First-principles data

compound & symmetry & system & theory & remark & result & observed \\
\hline
CoMn$_2$VO$_6$ & R3 & - & DFT-PBEsol & doubtful & bulk modulus K 172 GPa & - \\
Bi$_3$O$_4$I & P4/mmm & - & vdW-DF3-opt2 & - & elastic stiffness constant C$_{13}$ 34.66 GPa; elastic stiffness constant C$_{33}$ 74.95 GPa; elastic stiffness constant C$_{44}$ 27.16 GPa; Poisson's ratio ν$_H$ in the Hill approximation 0.274; aggregate compressional wave velocity V$_P$ 3.574 km/s; speed of sound (shear waves, polycrystal) 1.993 km/s & - \\
CaLaIrNi & Amm2 & - & PET-OMat-S (machine-learned potential) & without LO-TO splitting & highest phonon wavenumber at q = 0 (without LO–TO splitting) 192 cm-1 & - \\
silver cyanide & R3m & +1% biaxial strain in the (11-20) plane & rev-vdW-DF2 & - & m$_e$* 0.65 m0 & - \\
Co2PdNi2 & C2/m & - & optPBE-vdW & - & total magnetic moment per atom 0.98 Bohr magnetons per atom & - \\
WTiCrC$_3$ & P3m1 & - & PET-OMat-S (machine-learned potential) & - & volume per atom 9.8 Å^3/atom & - \\
B$_2$Br$_3$I$_3$ & Pm & - & HSE06+D3 & - & theoretical E$_{gap}$ 4.02 eV & - \\
PbMn$_2$S$_6$ & P$\bar{3}$1m & - & DFT-r2SCAN & not the ground state & total magnetic moment per atom 0.51 Bohr magnetons per atom & - \\
Nb8Ag & I4/mmm & - & SevenNet-0 (machine-learned potential) & without LO-TO splitting & highest phonon wavenumber at q = 0 (without LO–TO splitting) 159 cm-1 & - \\
RbSeO$_2$F & P2$_1$/m & -1.6% biaxial strain in the (001) plane & MACE-MPA-0 (machine-learned potential) & - & volume per atom 22.1 Å^3/atom & - \\
AlCu7 & P-6m2 & - & DFT-PBEsol & - & electronic density of states near the Fermi level (within about 0.2 eV) 0.258 states/eV per atom & - \\
BaMgPb & P4/nmm & - & N12 & - & volume per atom 33.9 Å^3/atom & - \\
Ta$_5$Co & P4/mmm & - & MACE-MPA-0 (machine-learned potential) & - & volume per atom 16.9 Å^3/atom & - \\
C$_8$H$_{10}$N$_2$ & P2$_1$/c & at 8 GPa & rVV10 & - & volume per atom 6.8 Å^3/atom & C8H10N2 (P21/c) at ambient pressure: volume = 9.35 Å³/atom (295 K, diffraction) \\
Ni$_3$RhPt$_2$ & P3m1 & - & DFT-PBEsol & - & electronic density of states near the Fermi level (within about 0.2 eV) 1.743 states/eV per atom; spin polarisation in the vicinity of the Fermi level -49.59 %; maximum spin magnetic moment on a single atom 0.822 μ_B & - \\
Ce$_2$CN$_2$O$_2$ & P$\bar{3}$m1 & - & PET-OMat-S (machine-learned potential) & - & volume per atom 15.9 Å^3/atom & - \\
SrCuMnGe2 & I-4m2 & +3% uniaxial strain along [001], other dimensions held & DFT-r2SCAN & - & total magnetic moment per atom 0.80 Bohr magnetons per atom & - \\
CdZn$_4$S$_2$Se$_3$ & Imm2 & -1% biaxial strain in the (100) plane & DFT-HSE06 & - & lattice parameter along the a axis 4.031 Å; lattice parameter b 3.975 Å; c-axis lattice parameter 28.24 Å; mass density 4.954 g/cm3; average nearest-neighbor distance ⟨d$_{NN}$⟩ 2.418 Å; shortest bond length from Se to its first coordination sphere 2.446 Å & - \\
RhTeBr & C2/m & - & r²SCAN+D3(BJ) & - & lattice parameter along the a axis 13.39 Å; lattice parameter b 3.729 Å; c-axis lattice parameter 6.802 Å; mass density 6.877 g/cm3; average nearest-neighbor distance ⟨d$_{NN}$⟩ 2.592 Å; β (conventional cell) 118.0 deg & - \\
La$_2$Pd$_4$Pt$_2$Ga & C2/m & - & r²SCAN+rVV10 & - & theoretical E$_{gap}$ 0.00 eV & - \\
Pd$_2$TeSe$_3$ & Pc & +1.5% biaxial strain in the (010) plane & DFT-HSE06 & - & theoretical E$_{gap}$ 0.00 eV & - \\
LaFe & Cmcm & on the lattice of LaPd & DFT-HSE06 & - & electronic density of states near the Fermi level (within about 0.2 eV) 0.779 states/eV per atom; spin polarisation in the vicinity of the Fermi level -6.32 %; maximum spin magnetic moment on a single atom 3.112 μ_B & - \\
Nb$_3$S$_5$Se & P3m1 & - & r²SCAN+D3(BJ) & - & formation energy from the elements -1.22 eV/atom & - \\
Mg2PN3 & Cmc21 & -0.75% uniaxial strain along [001] & MACE-MPA-0 (machine-learned potential) & - & strain energy per atom 0.316 meV atom⁻¹; uniaxial normal stress (compression negative) -1.212 GPa & - \\
Cd$_2$YPt & Cmcm & - & optB88-vdW & - & theoretical E$_{gap}$ 0.00 eV & - \\
V$_4$TiC$_5$ & R$\bar{3}$m & +2% biaxial strain in the (0001) plane, other dimensions held & DFT-r2SCAN & - & electronic density of states near the Fermi level (within about 0.2 eV) 0.400 states/eV per atom; mean in-plane normal stress in the tension-positive convention 13.93 GPa & - \\
Bi$_8$TeSe$_3$O$_2$ & Pm & - & mBEEF & - & electronic density of states near the Fermi level (within about 0.4 eV) 0.221 states/eV per atom & - \\
MgSc2GeN4 & I-42m & -1.5% uniaxial strain along [100] & DFT-r2SCAN & - & volume per atom 13.2 Å^3/atom & - \\
SrPb$_2$Te$_3$ & P$\bar{3}$m1 & on the lattice of SrCa2Te3 & DFT-HSE06 & - & theoretical E$_{gap}$ 1.66 eV & - \\
Co$_5$Fe$_3$ & Cmmm & - & MACE-MPA-0 (machine-learned potential) & - & lowest ω$_{opt}$(Γ) (< 0 if imaginary) 125.4 cm-1 & - \\
alpha-silver antimony sulfide & C2/c & started as Cc & PBE0 & - & theoretical E$_{gap}$ 2.81 eV & band gap = 1.7 eV (miargyrite) \\
HfTaTeSSe$_2$ & C2/m & +1.6% biaxial strain in the (010) plane & r²SCAN+D3(BJ) & - & volume per atom 25.2 Å^3/atom & - \\